| Compound | Space group | Case | lab value | Functional | Result |
|---|---|---|---|---|---|
| HfLu3Pt4Sn4 | P-62m | - | - | r2SCAN, with independent particles | film's extinction coefficient k at 193 nm 2.15; film's refractive index n at 193 nm 1.76; thickness for an optical density of 3 at 193 nm 50 nm |
| CsGa2Al2Sb3Te2 | P-4m2 | - | - | HSE06 | calculated least direct gap 1.40 eV |
| (100)-oriented Pb2Pt3Sb surface | Cmcm | - | - | r²SCAN | surface energy 0.67 J/m2 |
| CHf4N3 | R-3m | - | - | r²SCAN | ratio of the second-greatest to the greatest of the three principal plasma energies 1; share of sunlight that a flat surface absorbs 20 %; transmittance of daylight through a film 10 nm thick 73 %; plasmonic quality −ε1/ε2 at 532 nm 3.07; reflectance at 532 nm 79 %; contrast of the reflectance between polarisations at 532 nm 1 points |
| ordered Mg0.5Zn1.5NI | Pbca | temperature: 300 | - | Boltzmann equation in PET-MAD, on a structure that the potential relaxed and DFT didn't | share of the lattice thermal conductivity that is tunnelling between modes at 300 K by the Boltzmann equation in a learned potential 47.45 %; share of the heat-carrying phonons' scattering that is by four-phonon collisions at 300 K by the Boltzmann equation in a learned potential 13.2 %; free path beyond which half of the heat is carried at 300 K by the Boltzmann equation in a learned potential 2.4 nm; lattice thermal conductivity along a at 300 K by the Boltzmann equation in a learned potential 0.83 W/(m K); lattice thermal conductivity along b at 300 K by the Boltzmann equation in a learned potential 0.74 W/(m K); lattice thermal conductivity along c at 300 K by the Boltzmann equation in a learned potential 0.75 W/(m K) |
| NiRe3 | Pm-3m | - | - | PBEsol | energy of formation 0.01 eV/atom |
| FeCo3Ni4 | I4/mmm | - | - | r²SCAN | largest atomic moment 3.06 μB; magnetisation 1.54 T; size of the spin polarisation at Fermi level 42 %; lead of parallel spins over the best other order 126 meV per magnetic atom |
| B2BeO4 | Pc | - | - | r2SCAN, harmonic | lowest optical phonon at Γ (negative if imaginary) by r2SCAN 322 cm⁻¹; highest phonon at Γ without the LO shift by r2SCAN 1137 cm⁻¹; lowest phonon among the waves that double the cell (negative if imaginary) by r2SCAN 195 cm⁻¹; top of the phonon spectrum by r2SCAN 1274 cm⁻¹; mean phonon frequency by r2SCAN 704 cm⁻¹; ratio of the lowest phonon gap's upper edge to its lower (1 if there is no gap) by r2SCAN 1 |
| La2Zn5Si3 | P4mm | - | - | PBEsol | shear modulus 54 GPa; Young's modulus 136 GPa |
| W5Si3 | I4/mcm | - | - | r²SCAN | shear modulus 137 GPa; Young's modulus 354 GPa |
| (041)-oriented IrSc3 surface | Cmcm | - | - | r2SCAN+rVV10 | surface energy 1.40 J/m2 |
| Ga3OBr5 | P-1 | - | - | r2SCAN+rVV10 | shear modulus 6 GPa; Young's modulus 16 GPa |
| FeGdO3 | R3c | - | - | r2SCAN+U | largest longitudinal piezoelectric strain coefficient 30.2 pC/N; largest longitudinal piezoelectric stress coefficient 4.15 C/m²; largest transverse coefficient e31,f of a clamped film 1.39 C/m²; hydrostatic piezoelectric coefficient 22.8 pC/N; least principal strain coefficient in a field along the polar axis -3.7 pC/N; largest piezoelectric shear coefficient 24.5 pC/N |
| ScSbTe | P4/nmm | - | - | r²SCAN | net moment 0.00 μB/atom |
| CuLi2S4V | P222 | temperature: 300 | - | Boltzmann equation in r2SCAN | mean lattice thermal conductivity at 300 K by the Boltzmann equation in r2SCAN 4.89 W/(m K); lattice thermal conductivity in r2SCAN at 300 K in the worst direction 1.64 W/(m K); ratio of the lattice thermal conductivity in r2SCAN at 300 K in the best direction to that in the worst 6.7; mean width of the phonons, as a share of their frequency, in r2SCAN at 300 K 3.3 %; share of the lattice thermal conductivity that is tunnelling between modes at 300 K by the Boltzmann equation in r2SCAN 2.76 % |
| Au3InO6 | R-3m | temperature: 300 | - | Boltzmann equation in r2SCAN+rVV10 | mean lattice thermal conductivity at 300 K by the Boltzmann equation in r2SCAN 23.18 W/(m K); lattice thermal conductivity in its worst direction at 300 K by the Boltzmann equation in r2SCAN 1.79 W/(m K); ratio of the best direction's lattice thermal conductivity to the worst's at 300 K by the Boltzmann equation in r2SCAN 18.89; mean width of the phonons, as a share of their frequency, at 300 K by the Boltzmann equation in r2SCAN 0.70 %; share of the lattice thermal conductivity that is tunnelling between modes at 300 K by the Boltzmann equation in r2SCAN 0.86 % |
| MnB | I41/amd | - | MnB (Pnma): volume = 8.59 Å³/atom (300 K, diffraction) | r²SCAN | volume 8.4 Å³/atom |
| ordered Ga0.25Al0.75As | P3m1 | - | - | r2SCAN+rVV10 | bulk modulus 77 GPa |
| Cr4Ga | R-3m | (20-25) surface | - | r²SCAN | surface energy 2.09 J/m2 |
| AsFe4Te3 | P-43m | - | - | r²SCAN | volume 26.1 Å³/atom |
| RbNaHgSnTe4 | I-4 | - | - | r²SCAN | density 5.00 g/cm³; energy above competing phases 23 meV/atom; cohesive energy 2.44 eV/atom |
| B4Mn2Ti | Immm | - | - | r²SCAN | energy of formation -0.72 eV/atom |
| In3Te4 | R-3m | spin-orbit: if heavy | - | the Boltzmann equation for a metal (on r2SCAN's electron-phonon coupling, with PBEsol's spin-orbit correction) | phonon-limited resistivity at 300 K in r2SCAN, with any correction for spin-orbit coupling 97.03 μΩ cm; phonon-limited resistivity at 300 K along the best direction in r2SCAN, with any correction for spin-orbit coupling 69.79 μΩ cm; ratio of the highest to the lowest resistivity by direction in r2SCAN, with any correction for spin-orbit coupling 6.34; mean free path of electrons at 300 K in r2SCAN, with any correction for spin-orbit coupling 4.5 nm; Drude lifetime of the electrons at 300 K in r2SCAN, with any correction for spin-orbit coupling 5.4 fs; resistivity at 300 K of a square wire 8 nm wide in r2SCAN, with any correction for spin-orbit coupling 97.8 μΩ cm |
| Ca6N14Ta5Ti3 | P-3m1 | - | - | r²SCAN | least plasma energy over polarisations 1.01 eV; ratio of the second-greatest to the greatest of the three principal plasma energies 1; share of sunlight that a flat surface absorbs 56 %; transmittance of daylight through a film 200 nm thick 9 %; plasmonic quality −ε1/ε2 at 555 nm 0.00; reflectance at 555 nm 21 % |
| Ge2SrTc2 | Imma | - | - | r2SCAN with the coupling to phonons | Sommerfeld coefficient γ in r2SCAN 7.76 mJ/(mol K²) |
| Cs2O16Se7 | P3 | - | - | r²SCAN | density 3.19 g/cm³; energy above competing phases 51 meV/atom; cohesive energy 3.47 eV/atom |
| NbTi2 | P-3m1 | - | - | r²SCAN | largest atomic moment 0.65 μB; magnetisation 0.00 T; size of the spin polarisation at Fermi level 0.00 %; lead of parallel spins over the best other order -5 meV per magnetic atom |
| Pd4ZnAl3 | R3 | (10-11) surface | - | r²SCAN | surface energy 1.37 J/m2 |
| Heusler Ru2HfSn | Fm-3m | - | - | r²SCAN | volume 16.4 Å³/atom |
| CsRb3(SeH)2I2 | R-3m | - | - | HSE06 | calculated band gap 4.08 eV |
| Cu3Nb2O12Ti2 | Pn-3 | - | - | Meep, on r2SCAN+U with the gap of HSE06 | wire-grid extinction ratio at 193 nm 26.7 dB; wire-grid transmittance at 193 nm 28 % |
| C4MoV3 | P6_3/mmc | - | - | r²SCAN | volume 9.4 Å³/atom |